tetragonal dimanganese antimonide (-2.4% biaxial strain in the (001) plane) was studied in DFT (PBE), where its net magnetic moment μ equals 0.00 μB/atom. Measurements on unstrained Mn2Sb (P4/nmm) find a saturation moment per atom of 0.627 μB (0 K, absolute saturation).

Within DFT (PBE), a sheet of Cr2PbGeI2 (+0.5% biaxial strain in its plane) (remark: doubtful) is found to have a density of states N(E) averaged over approximately EF ± 0.2 eV of 0.409 states/eV per atom and a spin polarization near the Fermi level of 66.96 %.

Within DFT (PBE), Cr2O3S3Y2 (No. 115) is found to have a net magnetic moment μ of 0.59 μB/atom.

HZO (No. 115) (+4.5% biaxial strain in the (001) plane) was studied in GW (G0W0@PBE), where its calculated electronic band gap equals 4.86 eV.

CsRe2P2 (I4/mmm) was studied in PET-OMat-S (machine-learned potential) (remark: without LO-TO splitting), where its maximum zone-center phonon frequency (no LO-TO splitting) equals 361 cm^-1.

Pb8S3Se5 (No. 6) (+1.6% biaxial strain in the (001) plane) was studied in rev-vdW-DF2, where its first-shell Pb bond distance (max.) equals 3.277 angstrom and its (001) out-of-plane strain equals -0.249 %.

Within PBE0, KLaO6Ti2 (No. 38) (at 4 GPa) is found to have a calculated electronic band gap of 4.03 eV.

Ag2F4Mn (No. 139) (on the lattice of K2MnF4) was studied in DFT (PBEsol), where its net magnetic moment μ equals 0.00 μB/atom.

GePd2Si (No. 26) was studied in SevenNet-0 (machine-learned potential) (remark: without LO-TO splitting), where its maximum zone-center phonon frequency (no LO-TO splitting) equals 304 cm^-1.

Within r²SCAN+D3(BJ), S4Se2Zr3 (No. 2) (-0.5% biaxial strain in the (001) plane) (remark: doubtful) is found to have an electron band mass of 0.58 m_0.

hexagonal-diamond germanium (+3.6% biaxial strain in the (0001) plane) was studied in Tersoff (force field), where its average volume per atom equals 24.0 Å3/atom. Experimentally, unstrained Ge (Fd-3m) has a volume of 22.64 Å³/atom (298 K, diffraction).

Within PBE+U, BaEu3I8 (No. 139) is found to have a lattice parameter a of 8.110 angstrom and a c-axis length of 16.21 angstrom.